First-principles data

Q: What does LDA give for MnAs2O6 (P-31m) (remark: doubtful: it includes the strain energy of another functional's geometry)?
A: The heat of formation is -1.42 eV per atom.

Task: estimate the TASK result for C5H5NO3S (P21/c) (at 6 GPa) (remark: doubtful).
Answer: orientationally averaged effective hole mass (harmonic average) 4.928 m_0

Q: What does WC give for AgBr3 (R-3m) (remark: doubtful: the gap is so narrow that the bands may be crossed or inverted)?
A: The calculated Eg^dir is 0.056 eV.

Task: estimate the PBEsol result for MgBe4SSe4 (R3m) (+3% biaxial strain in the (10-10) plane).
Answer: me* 0.39 m_0

Task: estimate the PBEsol result for Au5Co (P4/mmm) (biaxially strained by -0.75% in the (001) plane).
Answer: net magnetization 0.30 μB per atom

Q: What does PBEsol give for BaSc4O7 (Pmmn) (remark: doubtful)?
A: The orientationally averaged effective hole mass (harmonic average) is 3.322 m_0.

Q: What does MACE-MPA-0 (machine-learned potential) give for Y3AgCd2 (P-3m1)?
A: The elastic constant C44 is 23.97 GPa, the ν (Hill average) is 0.290, the longitudinal wave speed cL in a polycrystal is 3.805 km s⁻¹, the transverse elastic wave velocity in the polycrystal is 2.069 km s⁻¹ and the ΘD (elastic) is 232.7 K.

Q: What does HSE06 give for AuCuInNi (F-43m)?
A: The calculated bandgap is 0.00 eV.

In experiments on unstrained GeO2 (rutile, P42/mnm), the band gap is 4.68 eV.
Task: estimate the HSE06 result for GeO2 (C2/m) (uniaxial strain ∥ [001]: -0.5%).
Answer: calculated Eg^dir 5.611 eV, strain energy Es 0.040 meV/atom and tension-positive uniaxial stress -0.113 GPa

Task: estimate the MN15 result for Ag2S3SeSnSr (P2).
Answer: photon energy at which the absorption coefficient reaches 10 μm⁻¹ 4.219 eV, reflectance (589 nm) 16.47 %, refractive index at 589 nm 2.366, 589 nm extinction coefficient 0.000, refractive index at 193 nm 2.625 and 193 nm extinction coefficient 1.302

Experimentally, F2O2U (R-3m) has a = 4.206, c = 15.692 Å (diffraction) and a density of 6.37 g/cm³ (computed from X-ray data).
Task: estimate the r2SCAN+D3(BJ) result for F2O2U (R-3m).
Answer: a-axis lattice constant 4.213 Å, unit-cell parameter c 15.35 Å, crystallographic density Dx 6.503 g/cm^3 and mean nearest-neighbour (NN) spacing 2.021 Å

Task: estimate the SG4 result for Ba4ClSbTe2 (I4/mmm).
Answer: lowest optical phonon frequency at Γ (imaginary shown as negative) 33.85 1/cm

Q: What does PBEsol give for Bi2ClS4Sc (C2/m)?
A: The lowest optical phonon frequency at Γ (imaginary shown as negative) is 41.71 1/cm.

Q: What does MACE-MPA-0+D3(BJ) (machine-learned potential) give for ordered Sn0.8Ge0.2S0.8Se1.2 (P3m1) (uniaxial strain ∥ [0001]: +2.4%)?
A: The atomic volume is 24.2 Å^3/atom.

Task: estimate the TASK result for ordered Rb0.5Li0.5HBrCl (C2) (uniaxial strain ∥ [010]: -2.4%).
Answer: calculated bandgap 7.40 eV

Q: What does r2SCAN+rVV10 give for SSe7Sn3Ti (Pm) (biaxially strained by -0.8% in the (001) plane)?
A: The DOS near EF (about ±0.4 eV) is 0.284 states/eV per atom, the strain energy Es is 1.190 meV/atom and the avg. in-plane stress (+ = tension) is -0.973 GPa.

Task: estimate the PBEsol result for MoFeCoGe (F-43m).
Answer: ΘD (elastic) 381.0 K

Task: estimate the PBEsol result for D022 Al3Ta (I4/mmm).
Answer: DOS near EF (about ±0.2 eV) 0.170 states/eV per atom and Fermi velocity averaged over the Fermi surface 3.360 10⁵ m/s

Task: estimate the r2SCAN result for NbScZr6 (P-6m2).
Answer: atomic volume 22.8 Å^3/atom

Task: estimate the vdW-DF2 result for BiBr3 (P21/c) (-1% uniaxial strain along [010]) (remark: doubtful).
Answer: orientationally averaged effective hole mass (harmonic average) 1.540 m_0

Task: estimate the BEEF-vdW result for SrAu4Sn (F-43m).
Answer: VRH shear modulus G 19.21 GPa, VRH Young's modulus 52.66 GPa, elastic constant C11 87.14 GPa, elastic constant C12 58.21 GPa, elastic constant C44 23.23 GPa and ν (Hill average) 0.371

Task: estimate the r2SCAN result for Ni3Ta2 (P4/nmm) (biaxially strained by +1% in the (001) plane).
Answer: a-axis lattice constant 3.177 Å, unit-cell parameter c 13.51 Å, crystallographic density Dx 13.11 g/cm^3, mean nearest-neighbour (NN) spacing 2.586 Å, minimum first-shell distance around Ni 2.582 Å and longest Ni–X distance (X = first-shell neighbor) 2.609 Å

Q: What does PET-OMat-S+D3(BJ) (machine-learned potential) give for Al4Ge4Te3S (Pm) (remark: without LO-TO splitting)?
A: The maximum zone-center phonon frequency (no LO-TO splitting) is 402 1/cm.

Q: What does r2SCAN+rVV10 give for NiO6Sc2V (R3)?
A: The atomic volume is 10.5 Å^3/atom.

Task: estimate the HSE06 result for MgNb2 (I4/mmm).
Answer: heat of formation 0.31 eV per atom

Q: What does Stillinger-Weber (force field) give for ordered Cd0.75Hg0.25Te (Fmm2)?
A: The atomic volume is 33.9 Å^3/atom.

Q: What does HSE06+D3 give for ClH3Pb (Cmc2_1) (pressure: 1 GPa)?
A: The a-axis lattice constant is 7.401 Å, the b is 5.536 Å, the unit-cell parameter c is 8.377 Å, the crystallographic density Dx is 4.754 g/cm^3, the mean nearest-neighbour (NN) spacing is 1.906 Å and the average Pb-site bond length (3 nearest neighbors) is 1.727 Å.

Q: What does optB88-vdW give for Au4In3Sb2Sn3 (R3m) (+1% biaxial strain parallel to (0001), zero out-of-plane strain)?
A: The DOS near EF (about ±0.4 eV) is 0.445 states/eV per atom.

Task: estimate the r2SCAN result for H5MnSc (C2/c) (remark: doubtful).
Answer: lowest optical phonon frequency at Γ (imaginary shown as negative) -240.9 1/cm

Task: estimate the MACE-MPA-0 (machine-learned potential) result for Fe2Pd3Pt3 (Fmmm).
Answer: atomic volume 14.9 Å^3/atom

Task: estimate the HSE06 result for BO5PPb (P3_121) (+2.4% biaxial strain parallel to (10-10), zero out-of-plane strain).
Answer: calculated bandgap 5.81 eV

Q: What does HSE12s give for U3O8 (P-62m) (started as Amm2) (remark: doubtful: it includes the strain energy of another functional's geometry)?
A: The total-energy difference E − E_Cmmm is 74.53 meV/atom.